Simulation summary

CuPtCo in Imm2 by r2SCAN -> volume per atom 12.8 Å^3/atom
Si2SO3 in C2 by HSE06 -> computed E_gap 6.15 eV
Hg3ZnS4 in R3m by SevenNet-0 (machine-learned potential) -> bulk modulus B 50 GPa
ZnMgGe2O6 in C2/c by r2SCAN -> average distance d_avg from Mg to the 6 nearest atoms 2.086 Å, average distance d_avg from Zn to the 6 nearest atoms 2.144 Å
Ba2WO5 in C2/c by r2SCAN -> bulk modulus B 93 GPa
InBiZnS4 in Imma by r2SCAN -> ΔE_f -0.66 eV per atom
AlCuBaSi2 in I-4m2, +1.6% uniaxial strain along [001], other dimensions held by SevenNet-l3i5 (machine-learned potential) -> strain energy 1.684 meV per atom, uniaxial stress (tension positive) 1.646 GPa
In4Ba6AsP7 in P1 by r2SCAN -> orientationally averaged electronic relative permittivity ε_r,∞ 8.517, polarization-averaged long-wavelength refractive index 2.918
Cd2Si2PSb3 in C2 by PBEsol -> lowest optical-branch frequency at the BZ center (negative for an imaginary mode) 38.12 cm⁻¹
8H-SiC, +1.5% uniaxial strain along [1-100] by Tersoff (force field) -> volume per atom 10.5 Å^3/atom [expt.: unstrained SiC (8-layer polytype, P63mc): volume = 10.34 Å³/atom (diffraction)]
Au5Pt in Cmmm by HSE06 -> density of states N(E) averaged over approximately E_F ± 0.2 eV 0.261 states/eV per atom
CaRbSb in P4/nmm by optPBE-vdW -> volume per atom 41.2 Å^3/atom
BeGeN2 in I-42d by PET-OMat-S (machine-learned potential) -> lowest optical-branch frequency at the BZ center (negative for an imaginary mode) 250.1 cm⁻¹, average κ_L at 300 K 67.99 W m⁻¹ K⁻¹, κ_L perpendicular to c at 300 K 66.28 W m⁻¹ K⁻¹, lattice thermal conductivity in the c direction at 300 K 71.41 W m⁻¹ K⁻¹, directionally averaged lattice thermal conductivity at 300 K without isotope scattering 82.30 W m⁻¹ K⁻¹
Pt2ScSi2 in I4/mmm, on the lattice of ScNi2Si2 by HSE06 -> computed E_gap 0.00 eV
L12 Pd3Y in Pm-3m by r2SCAN -> volume per atom 17.2 Å^3/atom [expt.: volume = 16.89 Å³/atom (diffraction)]
Sr3Ga2O6 in I4/mmm by LDA -> ΔE_f -2.81 eV per atom
Pb2SnS3 in P-3m1 by mBJ (remark: doubtful) -> hole effective mass (harmonic mean over directions) 0.129 mₑ
zinc-blende ZnS, -3% uniaxial strain along [001], other dimensions held by r2SCAN -> computed E_gap 2.79 eV [expt.: ZnS (sphalerite, F-43m): band gap = 3.8 eV (p-type)]
Zr2S4Br3Cl in P1 by MS0 (remark: doubtful: it includes the strain energy of another functional's geometry) -> ΔE_f -1.38 eV per atom
Ga2MoTi3 in P2/m by BEEF-vdW -> density of states N(E) averaged over approximately E_F ± 0.4 eV 0.617 states/eV per atom
Zn3HgSeTe3 in R3m, at 3 GPa by GW (G₀W₀@r2SCAN) -> computed E_gap 0.82 eV
SnGaPt4 in P4/mmm by MS-PBEl -> ΔE_f -0.42 eV per atom
Mg4RbSb3 in P4/mmm by PET-MAD-S 1.6+D3(BJ) (machine-learned potential) -> volume per atom 30.1 Å^3/atom
Sn2Sc2La2N in I4/mmm, on the lattice of La2Sc2Ge2N by HSE06 -> computed E_gap 0.00 eV